Experiment gives PbZrO3 (Pbam) a volume of 14.27 Å³/atom (100 K, diffraction). With PET-OMAD-S (machine-learned potential), we obtain for cubic lead zirconate a volume of 14.2 Å³/atom.
With PET-OMAD-S (machine-learned potential), we obtain for Ag3In2CoO6 in C2/m a volume of 13.2 Å³/atom.